Sb2Te2S (R-3m, No. 166) by r2SCAN+rVV10 => volume 30 Å³ per atom
LiBe2AlTe4 (I-42m, No. 121) by r2SCAN => volume 26 Å³ per atom
NaBaLaWO6 (P21, No. 4) by r2SCAN+U => shear modulus 49 GPa, Young's modulus 125 GPa
Y16Pt7Ge8 (Pm, No. 6) by PBEsol => volume 23 Å³ per atom
NaLiBi2Se4 (P2/m) by r2SCAN+rVV10 => calculated band gap 1.4 eV
In2SeS2 (Pbcn, No. 60) by PBEsol => magnetic moment 0.0 μB per atom
YBiO3 (R3c), neutral O vacancy, O-rich by r2SCAN => formation energy 4.7 eV
MgCu2-type SrAl2 (Fd-3m) by r2SCAN => volume 24 Å³ per atom
GdAsO4 (P4/nbm, No. 125) by r2SCAN => density 6.83 g/cm³, energy above competing phases 45 meV/atom, cohesive energy 5.57 eV/atom
NaMgAl3N4 (P-1) by HSE06 => calculated least direct gap 4.15 eV, density 2.97 g/cm³
TiW2B4 (Immm), element: B by r2SCAN, initial state alone => mean initial-state estimate of the B 1s binding energy 188.44 eV, range of the initial-state estimates of B 1s over the sites 0.38 eV
Y4HfN5 (P63/mmc) by a learned potential, on a structure that the potential relaxed and DFT didn't => volume by a learned potential, on a structure that it relaxed and DFT didn't 13.81 Å³ per atom, formation energy by a learned potential, on a structure that it relaxed and DFT didn't -1.858 eV per atom, energy above rivals by a learned potential, on a structure that it relaxed and DFT didn't 95 meV per atom
Lu14ZrTe18 (P-1, No. 2) by r2SCAN+rVV10 => magnetic moment 0.0 μB per atom
Ba7Ca16HgBr48 (P-31m, No. 162) by r2SCAN0 => volume 36 Å³ per atom
Cd3BeO4 (Pmn21, No. 31) by HSE06 => formation energy -1.4 eV per atom
TiNb10VB24 (P-3m1, No. 164) by r2SCAN => magnetic moment 0.0 μB per atom
Y3HfZn10 (Immm, No. 71) by r2SCAN => shear modulus 42 GPa, Young's modulus 107 GPa
RhSiTe (P21/c, No. 14), (1 0 0) face by r2SCAN (remark: on (100), next to Rh) => barrier to splitting adsorbed H2 in r2SCAN 0.18 eV, energy of H2's fragments side by side in r2SCAN -0.08 eV, transition-state energy for splitting H2 in r2SCAN -0.05 eV
Ti3AlSnB3 (P-6m2) by PBEsol => shear modulus 122 GPa, Young's modulus 288 GPa
Ba3Zr2Se2S5 (P42/mnm) by r2SCAN => magnetic moment 0.0 μB per atom
Ruddlesden–Popper SrDy2Al2O7, (0 0 1) face by r2SCAN (remark: 4f levels left out) => semilocal electron affinity 0.59 eV, semilocal ionisation energy 5.13 eV
BaAl2Te4 (P4/nbm, No. 125) by r2SCAN+rVV10 => volume 35 Å³ per atom; vs observed: volume 34.77 Å³/atom (diffraction)
CaInI3 (Pnma, No. 62), point defect H_i by the study of a defect (r2SCAN, against HSE06's band edges) => defect's formation energy in mid-gap, under the growth that favours it 1.75 eV
MgBeS2 (I-42d) by r2SCAN (remark: no self-trapped carrier was found) => hole self-trapping energy 0.00 eV
TiAs2O5 (P21, No. 4), point defect V_O^{0} by HSE06 => change of the net moment by a vacancy 0.00 μB
Zn2AlSiPSe4 (C2221) by r2SCAN => volume 23 Å³ per atom
CaInGaO4 (Pnma) by r2SCAN => volume 13 Å³ per atom
calcium ferrite-type CaAl2O4 (Pnma), interstitial Na by the study of a defect (r2SCAN, against HSE06's band edges, with one trapped carrier's self-interaction removed) => defect's formation energy in mid-gap, under the growth that favours it 4.55 eV, mid-gap cost of interstitial Na from its element 4.36 eV
Ti3V5Co8Cu3Si8 (Pmm2, No. 25) by r2SCAN => shear modulus 98 GPa, Young's modulus 254 GPa
HfSi (I41/amd) by r2SCAN => bulk modulus 161 GPa
Li3Ni2Al3O8 (C2/m, No. 12) by r2SCAN+U => density 4.36 g/cm³, energy above competing phases 47 meV/atom
alpha-Fe2O3 (R-3c, No. 167), (01-12) face, slab: large by the study of adsorption in HSE06 (starting from r2SCAN's structures) => adsorption energy of H by HSE06 -0.73 eV